{"formula": "tantalum pentoxide (Ta2O5)", "sg": "No. 59", "case": "-1.5% biaxial strain in the (100) plane", "observed": "unstrained Ta2O5 (Pmmm): volume = 12.73 Å³/atom (diffraction)", "xc": "PBE", "atomic volume [Å3/atom]": 13.9}